First-principles data

We ran GGA-PBEsol on a (0001) film of TiCo3 (about 8 Å thick, with Ta for the outermost Ti) and found that its average nearest-neighbor distance is 2.456 Å, its vertical height h between the lowest and highest atoms is 6.103 Å and its separation between a replacement atom and the closest atom in the rest of the thin film is 2.455 Å.
We ran LDA on a neutral Sn-on-Hf antisite in HfZr2SnSe8 [P-3m1] (48-atom cell, from the pure elements) (remark: doubtful: it includes the strain energy of another functional's geometry) and found that its energy of formation is 3.33 eV.
When a neutral missing Au atom (VAu) in tetragonal SrAuZnGa2 [I-4m2, tetragonal] (25-atom cell, from the pure elements) is calculated with r²SCAN, the energy of formation is 1.42 eV.
We ran HSE on a (10-10) surface slab of PbSnS2 (about 8 Å thick ({211} on the underlying cubic axes), with Hg for the outermost Pb) and found that its valence band maximum below the vacuum level is 4.80 eV.
When the (10-10) surface of Rh7Ni2 [P-31m] (7.9 Å film) is calculated with HSE (remark: doubtful: it includes the strain energy of another functional's geometry), the surface formation energy is 2.08 J/m^2.
We ran GGA-PBEsol on a neutral missing O atom (VO) (site 2 of 3) in monoclinic BaScAsO5 [C2/c, monoclinic] (32-atom cell, from the pure elements) and found that its energy of formation is 2.84 eV.
When a neutral missing Rh atom (VRh) in cubic RhPd7 [Fm-3m, cubic] (32-atom cell, Rh-rich) is calculated with r²SCAN, the energy of formation is 1.17 eV.
We ran MACE-MPA-0 (machine-learned potential) on SnGe3 [Cmcm] and found that its V/N is 26.0 A^3/atom.
We ran HSE on FeCo2AlC [P2/m] and found that its N(E) within ~0.4 eV of E_F is 0.116 states/eV per atom, its spin polarization near the Fermi level is 42.53 % and its largest atomic spin magnetic moment is 2.600 μ_B.
When NaVF4 [P21/c] is calculated with r²SCAN, the calculated widest gap in the density of states around E_F is 0.864 eV and the calculated energy gap between occupied and unoccupied states is 0.706 eV.
We ran HSE on the (010) surface of BaPtAuBiSb [P21/m] (7.2 Å film) (remark: doubtful: it includes the strain energy of another functional's geometry) and found that its surface formation energy is 0.63 J/m^2.
We ran WC on the (010) surface of SnSeTe [Pnma] (6.0 Å film) and found that its EA is 4.44 eV.
We ran r²SCAN on the orthorhombic CoAsO4 (110) surface [Imma, orthorhombic] (10.0 Å film) and found that its valence band maximum below the vacuum level is 6.53 eV.
We ran optB88-vdW on tetragonal Li4Rh2AlGa [P-4m2, tetragonal] and found that its N(E) within ~0.4 eV of E_F is 0.312 states/eV per atom.
We ran PET-OMat-S (machine-learned potential) on P at the N position (PN) (site 1 of 5) in trigonal Ti3Cr3CN5 [P3m1, trigonal] (1 in 20) (remark: not the ground state) and found that its energy of substitution is 4.11 eV.
We ran r²SCAN on cubic uranium trialuminide [Pm-3m, cubic] and found that its N(E) within ~0.4 eV of E_F is 0.621 states/eV per atom and its largest atomic spin magnetic moment is 2.420 μ_B.
When monoclinic V2IrTe6 [C2/m, monoclinic] is calculated with GGA-PBEsol, the formation energy per atom is -0.25 eV/atom.
We ran rev-vdW-DF2 on a 2D form of trigonal Lu2SnCl2 [P-3m1, trigonal] (2 layers) and found that its workfunction is 3.70 eV.
We ran LDA on a 2D form of W2SnS4Se2 (remark: doubtful) and found that its EA is 5.42 eV.
We ran v2-sregTM on the monoclinic Sr2Ir2Si (010) surface [C2/c, monoclinic] (9.2 Å film) and found that its N(E) within ~0.2 eV of E_F is 0.630 states/eV per atom.
When hexagonal TaNi3 [P63/mmc, hexagonal] is calculated with GGA-PBEsol, the V/N is 11.9 A^3/atom. Experiment gives TaNi3 (Pmmn) a volume of 12.22 Å³/atom (diffraction).
When Ba substituting for Sr (site 1 of 2) in LiSr3Ru2O9 [P-3] (1 in 9) is calculated with r2SCAN+SOC, the N(E) within ~0.4 eV of E_F is 0.568 states/eV per atom.
When a (101) surface slab of Pd2AgCu3 (about 8 Å thick ({310} on the underlying cubic axes), with Ni for the outermost Cu) is calculated with HSE, the workfunction is 4.27 eV.
When the rhombohedral PdZnF6 (11-20) surface [R-3, rhombohedral] (12.5 Å film) is calculated with r²SCAN, the surface formation energy is 0.82 J/m^2.
We ran GGA-PBEsol on a (001) surface slab of Sr2Sn (about 10 Å thick) and found that its a-axis length is 5.353 Å, its b-axis lattice constant is 8.197 Å, its average nearest-neighbor distance is 3.298 Å and its vertical height h between the lowest and highest atoms is 8.288 Å.
We ran HSE on the tetragonal ordered PbSe0.5Te0.5 (100) surface [I41/amd, tetragonal] (9.4 Å film) and found that its EA is 3.61 eV.
When the monoclinic Fe2PdNi6 (001) surface [C2/m, monoclinic] (7.1 Å film) is calculated with r²SCAN, the N(E) within ~0.2 eV of E_F is 1.021 states/eV per atom, the spin polarization near the Fermi level is -73.63 % and the largest atomic spin magnetic moment is 3.122 μ_B.
When the monoclinic Tc2P3 (100) surface [C2/m, monoclinic] (5.1 Å film) is calculated with vdW-DF2, the N(E) within ~0.2 eV of E_F is 0.578 states/eV per atom.
When cubic TiIrCuAl [F-43m, cubic] is calculated with HSE (remark: doubtful: it includes the strain energy of another functional's geometry), the formation energy per atom is -0.76 eV/atom.
We ran PET-OMat-S (machine-learned potential) on P at the As position (PAs) in tetragonal ScPd4As2 [P42/mnm, tetragonal] (1 in 8) and found that its energy of substitution is -0.65 eV.
When the Heusler ThAu2In (110) surface (7.5 Å film) is calculated with r2SCAN+SOC, the workfunction is 3.75 eV.
We ran GGA-PBEsol on the (10-11) surface of LaY4Al2 [R-3m] (13.5 Å film) and found that its workfunction is 3.09 eV.